Simulation summary

compound & space group & system & theory & remark & result & experiment \\
\hline
Mg3ZnSe4 & P4/mmm & - & HSE06@PBE & - & theoretical band gap 1.16 eV & - \\
rock-salt TaC & Fm-3m & - & DFT (PBE) & - & density of states within about 0.2 eV of the Fermi level 0.315 states/eV per atom; mean Fermi velocity 9.613 10⁵ m/s & - \\
Li2S & #225 & at the lattice parameters of Li2Se & DFT (PBE) & - & bulk modulus 21 GPa & unstrained Li2S (Fm-3m): bulk modulus 52 GPa \\
La2MnN2Cl2 & #139 & - & DFT (PBEsol) & doubtful & largest spin moment on one atom 2.729 μB & - \\
SiGe & #12 & - & r2SCAN meta-GGA & - & lattice constant a 13.01 Å; lattice constant b 3.927 Å; lattice constant c 6.790 Å; density 3.917 g/cm³; mean distance to the nearest neighbour 2.377 Å; β of the conventional cell 100.0 ° & - \\
ZrSiO4 & F-43m & - & DFT (PBEsol) & doubtful & hole mass (harmonic mean over directions) 2.063 m_e & - \\
Cu2O & #224 & pressurized to 3 GPa & PET-OMAD-S (machine-learned potential) & - & volume 12.3 Å³ per atom & Cu2O (Pn-3m) at ambient pressure: volume 12.96 Å³/atom (diffraction) \\
PbTiO2S & #38 & pressurized to 4 GPa & revTPSS & - & volume 15.0 Å³ per atom & - \\
Sc2InN3 & #164 & +2% [0001] uniaxial strain, lateral dimensions fixed & r2SCAN meta-GGA & - & lowest optical phonon at the zone centre (negative if imaginary) 113.9 cm⁻¹; mean electronic relative permittivity 8.464; long-wavelength refractive index (mean over directions) 2.909; birefringence (extraordinary less ordinary index) -0.014 & - \\
MgZnO2 & #166 & - & r2SCAN meta-GGA & - & electron effective mass 0.31 electron masses & - \\
SbGa4PAs4 & #8 & - & SevenNet-l3i5+D3(BJ) (machine-learned potential) & - & volume 23.7 Å³ per atom & - \\
fcc Fe & - & - & r2SCAN meta-GGA & not the ground state & density of states within about 0.2 eV of the Fermi level 0.812 states/eV per atom; mean Fermi velocity 4.346 10⁵ m/s; spin polarisation near the Fermi level -68.37 %; largest spin moment on one atom 2.853 μB & ordered moment 0.7 μB (γ, for Fe, neutron diffraction) \\